Relaxed structures from a DFT study of B on Se's site in GeAsSe (Pnna)

They can include metastable forms and reference structures, such as a clean host or a free molecule. Learned potentials proposed many of the starting structures, and made any amorphous part.

A periodic cell (As16BGe16Se15, charge +3), relaxed in r2SCAN+rVV10 with forces of up to 0.11 eV/Å left:
48
Lattice="10.1717 0 0 0 10.1885 0 0 0 11.9088" pbc="T T T"
Se 7.223 1.696 1.281
Se 5.34 8.611 1.29
Se 2.105 1.752 1.443
Se 0.5 8.533 1.36
As 7.949 5.847 1.523
As 4.536 4.451 1.727
As 9.889 4.37 1.945
As 2.675 6.008 2.067
Ge 8.769 7.892 2.483
Ge 6.285 0.066 2.714
Ge 1.25 0.072 2.871
Ge 3.665 2.604 2.995
Ge 8.581 2.603 3.033
Ge 4.042 7.73 3.101
Ge 6.3 5.193 3.279
Ge 1.013 5.288 3.872
As 7.986 9.271 4.3
As 4.719 0.93 4.443
As 9.668 0.864 4.399
As 2.933 9.416 4.46
Se 7.157 3.521 4.698
Se 5.53 6.861 4.744
Se 2.013 3.28 4.804
B 1.325 4.901 6
Se 2.544 6.311 6.909
Se 10.094 3.76 7.047
Se 8.14 6.767 7.119
Se 4.652 3.387 7.179
As 2.212 0.902 7.445
As 7.28 0.933 7.379
As 0.423 9.378 7.353
As 5.556 9.366 7.354
Ge 3.797 5.034 8.613
Ge 8.938 5.191 8.657
Ge 1.361 7.622 8.779
Ge 6.675 7.706 8.757
Ge 6.113 2.516 8.851
Ge 1.217 2.581 8.924
Ge 8.923 0.035 8.981
Ge 3.894 10.173 8.996
As 5.499 6.032 10.105
As 7.213 4.27 10.161
As 0.382 5.998 10.316
Se 3.066 8.338 10.251
Se 9.706 1.792 10.369
As 2.196 4.304 10.355
Se 8.023 8.643 10.486
Se 4.759 1.535 10.553

A periodic cell (As16BGe16Se15, charge +2, atomic moments summing to 0.6 μB), relaxed in r2SCAN+rVV10 with forces of up to 0.14 eV/Å left:
48
Lattice="10.1717 0 0 0 10.1885 0 0 0 11.9088" pbc="T T T"
Se 7.277 1.622 1.281
Se 5.316 8.603 1.28
Se 2.133 1.776 1.439
Se 0.484 8.614 1.379
As 8.058 5.922 1.591
As 4.487 4.532 1.716
As 9.876 4.293 1.986
As 2.59 6.084 2.105
Ge 6.372 10.161 2.719
Ge 1.257 0.115 2.88
Ge 3.652 2.683 3.011
Ge 9.246 7.564 2.98
Ge 8.571 2.552 3.062
Ge 4.005 7.777 3.102
Ge 6.321 5.225 3.219
Ge 0.746 5.561 3.889
As 9.677 0.858 4.449
As 4.782 0.982 4.402
As 8.027 9.221 4.353
As 2.965 9.493 4.468
Se 7.119 3.533 4.67
Se 5.525 6.874 4.709
Se 2.054 3.238 4.858
B 1.289 4.877 5.864
Se 2.512 6.293 6.844
Se 10.068 3.739 6.994
Se 8.123 6.758 7.098
Se 4.643 3.355 7.181
As 0.414 9.378 7.336
As 5.554 9.366 7.338
As 2.213 0.89 7.42
As 7.264 0.948 7.37
Ge 3.776 5.038 8.562
Ge 8.921 5.164 8.62
Ge 1.352 7.593 8.728
Ge 6.667 7.704 8.743
Ge 6.096 2.504 8.874
Ge 1.198 2.588 8.866
Ge 8.906 0.029 8.964
Ge 3.886 10.154 8.987
As 5.471 6.033 10.079
As 7.194 4.284 10.157
Se 3.04 8.314 10.228
Se 9.705 1.794 10.336
As 2.183 4.3 10.31
As 0.364 5.983 10.279
Se 8.005 8.644 10.479
Se 4.731 1.513 10.564

A periodic cell (As16BGe16Se15, charge +1), relaxed in r2SCAN+rVV10 with forces of up to 0.16 eV/Å left:
48
Lattice="10.1717 0 0 0 10.1885 0 0 0 11.9088" pbc="T T T"
Se 7.602 1.377 1.24
As 3.08 5.891 1.275
As 4.714 4.11 1.412
Se 5.3 8.806 1.375
Se 2.201 1.428 1.549
As 9.776 4.239 1.644
Se 0.365 8.316 1.642
As 8.049 5.99 1.785
Ge 6.466 0.052 2.81
Ge 3.981 7.543 2.895
Ge 8.785 2.43 2.979
Ge 3.575 2.689 3.038
Ge 1.38 5.333 2.98
Ge 6.238 5.02 3.077
Ge 1.203 10.099 3.056
B 0.884 7.275 3.486
Ge 9.026 7.47 3.518
As 5.191 1.443 4.438
As 2.316 8.469 4.474
As 9.721 0.856 4.615
Se 6.967 3.204 4.568
Se 2.237 3.846 4.631
Se 5.37 6.597 4.594
As 7.893 9.325 4.594
Se 9.794 3.554 7.211
Se 7.957 6.67 7.241
Se 2.889 6.666 7.311
Se 4.712 3.498 7.369
As 2.168 0.882 7.488
As 0.405 9.315 7.49
As 7.214 0.924 7.581
As 5.461 9.35 7.553
Ge 8.881 5.099 8.741
Ge 3.803 5.112 8.829
Ge 1.057 2.585 8.866
Ge 6.582 7.663 8.931
Ge 1.479 7.66 8.952
Ge 8.925 0.005 9.114
Ge 6.114 2.552 9.053
Ge 3.785 0.036 9.166
As 0.36 5.976 10.348
As 2.087 4.234 10.373
As 7.223 4.286 10.396
As 5.485 6.024 10.388
Se 9.851 1.632 10.556
Se 8.028 8.583 10.593
Se 2.817 8.662 10.646
Se 4.662 1.615 10.694

A periodic cell (As32BGe32Se31, charge +1), relaxed in r2SCAN+rVV10:
96
Lattice="10.1717 10.1885 0 10.1717 -10.1885 0 10.1717 0 -11.9088" pbc="T T T"
Se 27.845 1.47 -10.737
As 23.519 -4.342 -10.602
Se 17.529 1.494 -10.561
Se 20.74 8.586 -10.557
Se 15.625 -1.594 -10.52
Se 25.625 -1.367 -10.541
Se 22.696 1.331 -10.463
Se 12.28 1.645 -10.522
As 24.911 4.29 -10.476
As 13.022 -4.128 -10.355
As 14.996 4.067 -10.383
As 18.253 5.942 -10.369
As 19.933 -5.883 -10.339
Se 20.68 -1.854 -10.336
As 19.976 4.177 -10.334
As 18.174 -4.134 -10.147
Ge 11.457 -0.008 -9.056
Ge 26.848 0.06 -9.137
Ge 18.971 -7.723 -9.042
Ge 21.735 -4.848 -8.977
Ge 24.36 -2.665 -8.989
Ge 16.497 0.026 -9.034
Ge 14.175 -2.522 -8.881
Ge 21.587 -0.094 -8.935
Ge 18.867 2.533 -8.89
Ge 13.706 2.63 -8.874
Ge 23.979 2.635 -8.937
Ge 19.323 7.61 -8.908
Ge 16.36 -5.1 -8.826
Ge 16.576 5.066 -8.778
Ge 21.6 5.106 -8.726
B 21.219 -2.912 -8.465
Ge 19.195 -2.64 -8.448
As 15.445 -8.715 -7.494
As 22.647 -1.729 -7.481
As 8.047 -0.905 -7.483
As 9.786 0.87 -7.46
As 14.815 0.949 -7.454
Se 17.165 -6.956 -7.418
As 13.117 -0.843 -7.434
As 19.943 0.906 -7.407
As 18.117 -0.773 -7.322
Se 22.547 3.508 -7.265
Se 12.38 3.858 -7.31
Se 15.689 6.709 -7.333
Se 15.509 -3.605 -7.213
Se 10.533 -3.516 -7.21
Se 17.45 3.501 -7.248
Se 18.169 -3.509 -4.659
Se 19.959 3.511 -4.663
Se 14.871 -6.683 -4.592
Se 7.964 -3.497 -4.619
Se 13.064 -3.489 -4.605
Se 9.776 3.497 -4.634
Se 14.882 3.507 -4.603
Se 13.085 6.692 -4.611
As 5.461 -0.871 -4.373
As 10.546 -0.868 -4.372
As 20.738 -0.878 -4.407
As 15.633 -0.849 -4.381
As 12.297 0.876 -4.385
As 17.373 0.905 -4.369
As 22.5 0.856 -4.429
As 7.202 0.877 -4.349
Ge 8.882 -5.1 -3.15
Ge 13.979 -5.069 -3.114
Ge 8.884 5.098 -3.146
Ge 13.969 5.098 -3.117
Ge 11.233 -7.633 -3.028
Ge 16.758 -2.529 -2.994
Ge 11.207 2.557 -2.967
Ge 11.663 7.657 -2.964
Ge 6.57 -2.531 -2.949
Ge 11.644 -2.539 -2.946
Ge 6.113 2.557 -2.921
Ge 16.284 2.563 -2.923
Ge 3.798 0.019 -2.773
Ge 8.892 0.01 -2.761
Ge 13.964 0.016 -2.764
Ge 19.076 0.015 -2.808
As 10.547 5.989 -1.551
As 12.298 -5.978 -1.547
As 10.553 -4.235 -1.543
As 15.668 -4.18 -1.545
As 7.223 4.246 -1.524
As 12.282 4.233 -1.529
As 17.394 4.246 -1.515
As 15.643 5.989 -1.526
Se 9.852 -8.588 -1.341
Se 2.874 -1.56 -1.286
Se 7.977 -1.575 -1.274
Se 13.028 -1.559 -1.276
Se 18.169 -1.582 -1.326
Se 4.69 1.608 -1.266
Se 9.809 1.609 -1.282
Se 14.866 1.605 -1.263

A periodic cell (As32BGe32Se31, charge +3), relaxed in r2SCAN+rVV10:
96
Lattice="10.1717 10.1885 0 10.1717 -10.1885 0 10.1717 0 -11.9088" pbc="T T T"
Se 15.583 -1.602 -10.592
Se 25.724 -1.602 -10.561
Se 10.571 -1.514 -10.597
Se 22.501 1.542 -10.615
Se 17.421 1.585 -10.586
Se 27.632 1.634 -10.568
Se 20.807 -1.738 -10.465
As 14.821 -5.959 -10.353
As 13.077 -4.214 -10.355
Se 12.326 1.764 -10.391
As 19.921 4.239 -10.356
As 18.185 5.99 -10.352
As 18.133 -4.341 -10.317
As 14.767 4.406 -10.134
As 20.063 -5.859 -9.925
As 23.067 -4.211 -9.82
Ge 18.946 -2.347 -9.257
Ge 16.497 -0.001 -9.113
Ge 26.687 0.016 -9.118
Ge 11.415 0.037 -9.036
Ge 21.631 0.025 -9.044
Ge 19.315 7.674 -8.964
Ge 14.166 -2.553 -8.91
Ge 18.816 2.584 -8.927
Ge 23.881 2.558 -8.946
Ge 18.789 -7.644 -8.814
Ge 24.419 -2.472 -8.77
Ge 13.907 2.561 -8.837
Ge 16.423 -5.11 -8.678
Ge 21.581 5.111 -8.746
Ge 16.576 5.199 -8.643
Ge 21.395 -4.92 -8.017
As 7.99 -0.905 -7.516
As 13.094 -0.875 -7.465
As 18.224 -0.864 -7.484
As 19.935 0.912 -7.504
As 25.048 0.952 -7.499
As 23.303 -0.782 -7.414
As 9.714 0.841 -7.437
As 14.892 0.821 -7.416
Se 10.538 -3.454 -7.276
Se 22.467 3.495 -7.277
Se 17.318 -6.704 -7.188
Se 15.577 -3.467 -7.222
Se 17.443 3.524 -7.228
Se 15.747 6.825 -7.143
Se 12.22 3.265 -7.041
B 11.523 4.879 -5.864
Se 12.739 6.28 -4.961
Se 10.07 3.763 -4.848
Se 14.792 -6.738 -4.652
Se 8.081 -3.488 -4.652
Se 18.196 -3.458 -4.68
Se 14.886 3.372 -4.665
Se 13.034 -3.513 -4.625
Se 19.993 3.466 -4.621
As 5.502 -0.886 -4.497
As 20.708 -0.826 -4.464
As 7.206 0.87 -4.489
As 10.569 -0.924 -4.408
As 15.645 -0.891 -4.362
As 12.349 0.783 -4.409
As 17.414 0.835 -4.379
As 22.469 0.902 -4.426
Ge 8.919 -5.113 -3.159
Ge 13.955 -5.107 -3.158
Ge 13.978 4.991 -3.229
Ge 8.896 5.152 -3.185
Ge 11.516 7.594 -3.101
Ge 16.77 -2.555 -2.972
Ge 6.628 -2.522 -3.046
Ge 6.072 2.497 -3.032
Ge 11.349 2.529 -3.02
Ge 16.317 2.505 -2.955
Ge 11.235 -7.639 -2.936
Ge 11.643 -2.579 -2.936
Ge 3.833 -0.009 -2.91
Ge 8.873 0.001 -2.888
Ge 19.085 -0.008 -2.76
Ge 13.992 -0.039 -2.729
As 15.63 5.996 -1.67
As 15.675 -4.261 -1.596
As 7.231 4.165 -1.641
As 12.333 4.22 -1.555
As 17.373 4.247 -1.585
As 10.546 5.973 -1.556
Se 13.195 8.349 -1.631
As 12.322 -5.964 -1.503
As 10.547 -4.25 -1.512
Se 9.684 1.775 -1.53
Se 9.845 -8.624 -1.271
Se 13.044 -1.622 -1.261
Se 18.189 -1.631 -1.298
Se 7.959 -1.519 -1.335
Se 4.718 1.506 -1.329
Se 14.895 1.591 -1.276

A periodic cell (As32BGe32Se31, charge +2, atomic moments summing to 0.6 μB), relaxed in r2SCAN+rVV10:
96
Lattice="10.1717 10.1885 0 10.1717 -10.1885 0 10.1717 0 -11.9088" pbc="T T T"
Se 15.621 -1.626 -10.621
Se 25.693 -1.58 -10.564
Se 17.449 1.569 -10.608
Se 22.52 1.607 -10.622
Se 27.648 1.618 -10.557
Se 20.728 8.675 -10.615
Se 20.752 -1.602 -10.497
As 14.864 -5.928 -10.379
As 13.1 -4.199 -10.387
Se 12.296 1.757 -10.413
As 19.906 4.251 -10.366
As 18.164 5.998 -10.378
As 18.247 -4.264 -10.248
As 14.665 4.459 -10.15
As 20.073 -5.913 -9.9
As 22.963 -4.131 -9.804
Ge 16.594 -0.069 -9.138
Ge 26.678 0.016 -9.115
Ge 21.618 0.085 -9.066
Ge 11.423 0.029 -9.043
Ge 23.923 2.6 -8.963
Ge 19.299 7.674 -8.98
Ge 14.192 -2.537 -8.942
Ge 18.806 2.585 -8.937
Ge 18.794 -7.663 -8.789
Ge 19.433 -2.648 -8.825
Ge 24.371 -2.437 -8.775
Ge 13.826 2.621 -8.827
Ge 21.597 5.125 -8.783
Ge 16.491 -5.084 -8.713
Ge 16.518 5.21 -8.688
Ge 21.149 -4.639 -8.017
As 7.978 -0.916 -7.519
As 13.139 -0.854 -7.492
As 18.277 -0.89 -7.464
As 14.932 0.847 -7.499
As 19.934 0.944 -7.492
As 25.053 0.981 -7.5
As 23.285 -0.729 -7.429
As 9.719 0.814 -7.428
Se 10.536 -3.454 -7.305
Se 17.406 3.548 -7.268
Se 22.51 3.541 -7.296
Se 17.302 -6.707 -7.193
Se 15.584 -3.47 -7.25
Se 15.721 6.841 -7.171
Se 12.275 3.176 -6.913
B 11.505 4.851 -6.021
Se 12.717 6.265 -5.04
Se 10.042 3.754 -4.913
Se 14.782 -6.734 -4.651
Se 8.074 -3.477 -4.652
Se 18.174 -3.458 -4.711
Se 14.908 3.356 -4.67
Se 13.027 -3.511 -4.619
Se 19.969 3.482 -4.624
As 5.504 -0.877 -4.502
As 20.698 -0.815 -4.499
As 7.206 0.881 -4.508
As 22.459 0.915 -4.451
As 10.567 -0.93 -4.412
As 15.639 -0.87 -4.371
As 12.355 0.774 -4.425
As 17.406 0.857 -4.375
Ge 13.972 5.007 -3.291
Ge 13.949 -5.104 -3.151
Ge 8.887 5.138 -3.237
Ge 11.519 7.576 -3.18
Ge 8.911 -5.096 -3.148
Ge 11.33 2.55 -3.091
Ge 11.219 -7.635 -2.951
Ge 6.621 -2.511 -3.043
Ge 16.763 -2.548 -2.992
Ge 6.063 2.491 -3.036
Ge 11.642 -2.573 -2.925
Ge 3.815 -0.01 -2.932
Ge 8.868 0.006 -2.902
Ge 16.32 2.518 -2.927
Ge 19.082 -0.015 -2.78
Ge 13.995 -0.027 -2.723
As 7.231 4.169 -1.665
As 15.602 6.008 -1.687
Se 13.177 8.333 -1.676
As 15.676 -4.252 -1.6
Se 9.69 1.791 -1.568
As 12.33 4.227 -1.619
As 17.363 4.281 -1.567
As 10.543 5.973 -1.619
As 12.308 -5.966 -1.505
As 10.544 -4.242 -1.497
Se 9.841 -8.634 -1.284
Se 13.046 -1.611 -1.256
Se 18.189 -1.638 -1.314
Se 7.952 -1.501 -1.335
Se 4.708 1.49 -1.339
Se 14.881 1.606 -1.26

A periodic cell (As16BGe16Se15, charge -1), relaxed in r2SCAN+rVV10 with forces of up to 0.14 eV/Å left:
48
Lattice="10.1717 0 0 0 10.1885 0 0 0 11.9088" pbc="T T T"
Se 2.282 1.366 1.223
Se 7.37 1.449 1.348
Se 5.581 8.452 1.342
As 4.833 4.142 1.511
As 3.046 5.829 1.522
As 9.807 4.152 1.55
Se 0.522 8.354 1.571
As 8.166 5.996 1.743
Ge 3.706 2.408 2.839
Ge 6.514 10.025 2.84
Ge 1.387 10.115 2.874
Ge 8.758 2.467 2.996
Ge 4.095 7.54 2.976
Ge 1.349 4.987 3.112
Ge 6.428 5.027 3.192
Ge 9.363 7.444 3.373
As 4.829 0.835 4.356
B 0.626 6.403 4.432
As 3.101 9.268 4.434
As 9.879 0.84 4.467
Se 2.249 3.287 4.486
As 8.146 9.246 4.512
Se 7.345 3.43 4.668
Se 5.441 6.564 4.692
Se 1.593 6.344 6.029
Se 4.569 3.741 7.327
Se 8.018 6.7 7.283
Se 9.737 3.421 7.353
As 2.185 0.946 7.515
As 7.214 1.033 7.536
As 0.501 9.324 7.496
As 5.527 9.408 7.538
Ge 3.6 5.449 8.744
Ge 1.692 7.413 8.693
Ge 8.865 5.091 8.796
Ge 6.009 2.713 8.939
Ge 6.629 7.726 8.939
Ge 1.082 2.578 9.001
Ge 3.82 0.049 9.124
Ge 8.955 0.071 9.074
As 0.383 6.036 10.301
As 5.431 6.121 10.332
As 2.107 4.31 10.404
As 7.119 4.354 10.393
Se 2.905 8.561 10.489
Se 9.842 1.597 10.647
Se 4.696 1.656 10.627
Se 8.065 8.665 10.578

A periodic cell (As32BGe32Se31, charge -1), relaxed in r2SCAN+rVV10:
96
Lattice="10.1717 10.1885 0 10.1717 -10.1885 0 10.1717 0 -11.9088" pbc="T T T"
Se 12.434 1.441 -10.757
Se 27.603 1.568 -10.652
Se 15.691 -1.678 -10.578
Se 25.774 -1.624 -10.608
Se 17.524 1.473 -10.574
Se 20.733 8.514 -10.646
Se 22.517 1.544 -10.55
As 14.891 -5.972 -10.384
As 19.93 -5.977 -10.434
As 23.316 -4.28 -10.386
As 13.127 -4.237 -10.392
As 14.908 4.182 -10.401
As 19.95 4.174 -10.355
As 18.206 5.924 -10.37
Se 20.77 -1.732 -10.345
As 18.276 -4.118 -10.221
Ge 11.48 -0.049 -9.196
Ge 26.723 -0.026 -9.156
Ge 16.62 -0.111 -9.071
Ge 13.804 2.436 -9.077
Ge 18.868 -7.657 -9.013
Ge 21.657 -0.018 -8.99
Ge 23.965 2.549 -8.952
Ge 19.308 7.61 -8.965
Ge 14.221 -2.584 -8.939
Ge 24.374 -2.58 -8.921
Ge 18.87 2.503 -8.904
Ge 21.613 -5.167 -8.829
Ge 16.552 -5.095 -8.76
Ge 16.531 5.062 -8.758
Ge 21.629 5.083 -8.779
Ge 19.45 -2.689 -8.557
As 8.061 -0.877 -7.561
As 14.898 0.841 -7.568
As 9.816 0.862 -7.601
B 20.898 -3.741 -7.514
As 13.134 -0.881 -7.547
As 25.111 0.908 -7.533
Se 12.32 3.307 -7.455
As 18.251 -0.895 -7.373
As 23.391 -0.846 -7.438
As 19.972 0.878 -7.419
Se 17.477 -6.717 -7.311
Se 10.544 -3.513 -7.287
Se 17.421 3.466 -7.272
Se 22.562 3.516 -7.283
Se 15.642 6.67 -7.272
Se 15.58 -3.561 -7.241
Se 11.706 6.368 -5.922
Se 14.87 -6.639 -4.664
Se 18.167 -3.491 -4.677
Se 19.938 3.578 -4.65
Se 14.704 3.745 -4.666
Se 13.024 -3.463 -4.645
Se 7.978 -3.412 -4.612
Se 9.697 3.408 -4.622
As 20.754 -0.862 -4.436
As 5.46 -0.825 -4.396
As 10.527 -0.841 -4.403
As 15.615 -0.809 -4.432
As 7.206 0.916 -4.418
As 12.273 0.905 -4.421
As 22.436 0.927 -4.443
As 17.311 0.983 -4.449
Ge 11.817 7.422 -3.266
Ge 13.954 -5.049 -3.17
Ge 8.857 5.089 -3.177
Ge 13.727 5.433 -3.227
Ge 8.84 -5.042 -3.138
Ge 16.142 2.706 -3.067
Ge 11.184 -7.584 -2.998
Ge 11.62 -2.507 -2.969
Ge 16.742 -2.494 -3.036
Ge 6.094 2.589 -2.991
Ge 11.202 2.571 -2.963
Ge 6.548 -2.467 -2.948
Ge 19.045 0.08 -2.871
Ge 13.941 0.04 -2.815
Ge 3.757 0.052 -2.837
Ge 8.873 0.052 -2.789
As 10.536 6.029 -1.655
As 12.286 -5.918 -1.559
As 15.635 -4.153 -1.592
As 7.182 4.265 -1.561
As 12.261 4.274 -1.555
As 17.262 4.325 -1.589
As 15.535 6.084 -1.589
As 10.53 -4.18 -1.536
Se 2.88 -1.632 -1.463
Se 18.115 -1.503 -1.372
Se 14.792 1.696 -1.366
Se 9.752 -8.523 -1.349
Se 7.968 -1.522 -1.288
Se 13.035 -1.544 -1.309
Se 4.688 1.623 -1.329
Se 9.81 1.606 -1.282

A periodic cell (As16BGe16Se15, charge -2, atomic moments summing to 0.5 μB), relaxed in r2SCAN+rVV10 with forces of up to 0.10 eV/Å left:
48
Lattice="10.1717 0 0 0 10.1885 0 0 0 11.9088" pbc="T T T"
Se 2.274 1.524 1.298
Se 5.614 8.648 1.331
Se 7.426 1.627 1.448
As 3.174 5.789 1.413
Se 0.151 8.584 1.358
As 4.936 4.102 1.579
As 9.933 4.326 1.793
As 8.222 6.062 1.938
Ge 1.252 10.132 2.722
Ge 4.125 7.553 2.819
Ge 6.507 0.004 2.922
Ge 3.724 2.462 2.972
Ge 8.814 2.597 3.145
Ge 1.555 5.32 3.242
Ge 6.455 5.056 3.303
Ge 9.495 7.6 3.44
As 2.54 8.742 4.247
As 4.768 0.825 4.445
B 1.142 7.062 4.432
As 9.935 0.899 4.487
Se 2.357 3.517 4.59
As 8.158 9.351 4.558
Se 5.371 6.652 4.66
Se 7.312 3.449 4.8
Se 1.763 6.327 6.278
Se 7.983 6.563 7.222
Se 9.714 3.31 7.34
Se 4.609 3.491 7.385
As 5.543 9.335 7.444
As 2.154 0.914 7.477
As 7.246 0.945 7.534
As 0.376 9.379 7.451
Ge 1.428 7.394 8.465
Ge 3.588 5.332 8.618
Ge 8.843 4.985 8.769
Ge 6.572 7.601 8.858
Ge 1.068 2.514 9.012
Ge 6.046 2.544 9.002
Ge 3.824 10.14 9.01
Ge 8.911 10.184 9.104
As 0.362 5.975 10.233
Se 2.918 8.335 10.2
As 5.412 5.98 10.268
As 2.09 4.25 10.388
As 7.138 4.253 10.395
Se 7.997 8.536 10.517
Se 4.698 1.452 10.64
Se 9.847 1.5 10.669

A periodic cell (As32BGe32Se31, charge -2, atomic moments summing to 0.5 μB), relaxed in r2SCAN+rVV10:
96
Lattice="10.1717 10.1885 0 10.1717 -10.1885 0 10.1717 0 -11.9088" pbc="T T T"
Se 20.423 -1.526 -10.553
Se 25.873 -1.418 -10.616
Se 12.41 1.564 -10.631
Se 22.649 1.557 -10.566
Se 20.781 8.594 -10.614
Se 17.615 -8.505 -10.536
As 23.47 -4.324 -10.514
Se 15.741 -1.661 -10.541
Se 17.499 1.546 -10.549
As 13.217 -4.236 -10.376
As 15.029 4.122 -10.418
As 19.993 4.211 -10.38
As 18.269 5.982 -10.373
As 14.985 -5.961 -10.3
As 20.096 -5.821 -10.14
As 18.376 -4.07 -9.992
Ge 21.586 -0.033 -9.17
Ge 24.438 -2.57 -9.105
Ge 11.52 -0.004 -9.118
Ge 26.795 0.121 -9.055
Ge 16.668 -0.079 -9.04
Ge 13.847 2.525 -8.982
Ge 14.274 -2.566 -8.904
Ge 18.898 2.566 -8.909
Ge 24.036 2.551 -8.88
Ge 19.361 7.656 -8.947
Ge 18.995 -7.569 -8.818
Ge 16.594 5.102 -8.776
Ge 21.681 5.1 -8.795
Ge 21.878 -4.829 -8.688
Ge 16.607 -5.082 -8.624
Ge 19.64 -2.536 -8.476
As 22.853 -1.441 -7.644
B 21.458 -3.096 -7.502
As 8.115 -0.857 -7.5
As 13.185 -0.866 -7.505
As 9.889 0.864 -7.47
As 14.935 0.863 -7.528
As 20.058 0.968 -7.477
As 25.172 0.967 -7.445
Se 15.643 6.728 -7.36
Se 10.611 -3.494 -7.291
As 18.318 -0.785 -7.328
Se 17.49 3.547 -7.256
Se 22.574 3.536 -7.273
Se 12.515 3.565 -7.327
Se 17.461 -6.745 -7.166
Se 15.599 -3.52 -7.162
Se 11.813 6.312 -5.667
Se 14.895 -6.683 -4.623
Se 18.182 -3.576 -4.643
Se 8.011 -3.486 -4.637
Se 13.064 -3.501 -4.589
Se 9.726 3.314 -4.557
Se 19.958 3.515 -4.636
Se 14.794 3.56 -4.586
As 5.513 -0.882 -4.451
As 20.672 -0.798 -4.482
As 22.453 0.892 -4.5
As 10.595 -0.878 -4.353
As 15.664 -0.842 -4.373
As 7.249 0.871 -4.399
As 17.36 0.946 -4.365
As 12.345 0.872 -4.334
Ge 11.615 7.414 -3.464
Ge 13.768 5.359 -3.298
Ge 8.874 -5.088 -3.132
Ge 13.988 -5.094 -3.119
Ge 8.875 5.003 -3.133
Ge 11.24 -7.634 -3.011
Ge 6.551 -2.554 -2.985
Ge 16.791 -2.543 -3.001
Ge 6.105 2.51 -2.95
Ge 16.229 2.638 -2.958
Ge 11.665 -2.545 -2.909
Ge 3.779 -0.03 -2.927
Ge 11.248 2.529 -2.882
Ge 8.911 -0.008 -2.764
Ge 19.072 0.054 -2.815
Ge 14.016 0.007 -2.729
As 10.574 5.989 -1.677
Se 13.048 8.4 -1.687
As 15.676 -4.193 -1.551
As 15.569 5.994 -1.608
As 12.309 -5.979 -1.533
As 10.556 -4.236 -1.512
As 7.192 4.192 -1.52
As 12.313 4.252 -1.52
As 17.345 4.299 -1.529
Se 9.861 -8.58 -1.316
Se 7.957 -1.598 -1.315
Se 18.19 -1.57 -1.343
Se 4.662 1.507 -1.342
Se 13.083 -1.585 -1.249
Se 9.847 1.522 -1.226
Se 14.908 1.613 -1.246

A periodic cell (As16BGe16Se15, charge +3), relaxed in HSE06 with forces of up to 0.12 eV/Å left:
48
Lattice="10.1717 0 0 0 10.1885 0 0 0 11.9088" pbc="T T T"
Se 7.213 1.69 1.304
Se 5.357 8.593 1.308
Se 0.53 8.517 1.397
Se 2.096 1.782 1.483
As 7.964 5.847 1.547
As 4.529 4.449 1.768
As 9.887 4.369 1.991
As 2.674 5.999 2.101
Ge 8.771 7.909 2.477
Ge 6.287 0.056 2.723
Ge 1.253 0.081 2.878
Ge 3.66 2.606 3.041
Ge 8.568 2.59 3.044
Ge 4.047 7.731 3.105
Ge 6.307 5.202 3.287
Ge 1.043 5.253 3.883
As 7.989 9.286 4.293
As 4.725 0.913 4.447
As 9.67 0.865 4.4
As 2.939 9.424 4.454
Se 7.128 3.502 4.688
Se 5.562 6.892 4.728
Se 2.005 3.239 4.838
B 1.358 4.899 5.993
Se 2.575 6.3 6.9
Se 10.1 3.785 7.042
Se 8.16 6.819 7.136
Se 4.631 3.36 7.194
As 2.198 0.898 7.442
As 7.264 0.932 7.393
As 0.414 9.388 7.363
As 5.559 9.375 7.359
Ge 3.792 5.026 8.604
Ge 8.932 5.2 8.635
Ge 1.369 7.608 8.737
Ge 6.675 7.719 8.76
Ge 6.097 2.505 8.856
Ge 1.19 2.602 8.878
Ge 8.911 0.046 8.979
Ge 3.885 10.17 8.979
As 7.208 4.269 10.135
As 5.5 6.027 10.076
Se 3.088 8.305 10.187
Se 9.677 1.831 10.324
As 2.175 4.306 10.317
As 0.384 6.004 10.278
Se 4.733 1.528 10.539
Se 8.038 8.643 10.473

A periodic cell (As16BGe16Se15, charge +1), relaxed in HSE06:
48
Lattice="10.1717 0 0 0 10.1885 0 0 0 11.9088" pbc="T T T"
Se 7.594 1.377 1.241
As 3.088 5.881 1.292
As 4.722 4.106 1.413
Se 5.282 8.811 1.411
Se 2.249 1.396 1.563
As 9.766 4.24 1.648
Se 0.382 8.302 1.648
As 8.054 5.983 1.804
Ge 6.47 0.059 2.817
Ge 3.977 7.526 2.914
Ge 8.781 2.424 2.973
Ge 3.586 2.701 3.038
Ge 1.375 5.319 2.972
Ge 1.223 10.073 3.049
Ge 6.234 5.017 3.083
B 0.888 7.26 3.48
Ge 9.043 7.474 3.502
As 5.217 1.469 4.435
Se 6.968 3.192 4.542
As 2.305 8.441 4.47
As 9.717 0.827 4.582
Se 2.243 3.849 4.61
Se 5.374 6.585 4.597
As 7.899 9.321 4.584
Se 9.766 3.539 7.237
Se 2.92 6.712 7.315
Se 7.97 6.699 7.262
Se 4.69 3.498 7.366
As 2.158 0.893 7.519
As 0.408 9.337 7.516
As 7.194 0.92 7.589
As 5.459 9.352 7.563
Ge 8.868 5.106 8.744
Ge 3.798 5.129 8.808
Ge 1.03 2.586 8.885
Ge 1.49 7.667 8.949
Ge 6.588 7.676 8.938
Ge 6.096 2.565 9.039
Ge 8.909 0.016 9.117
Ge 3.785 0.032 9.167
As 2.087 4.248 10.347
As 0.364 5.979 10.325
As 7.212 4.285 10.384
As 5.487 6.019 10.361
Se 9.82 1.636 10.56
Se 2.841 8.644 10.635
Se 8.02 8.6 10.594
Se 4.661 1.62 10.676
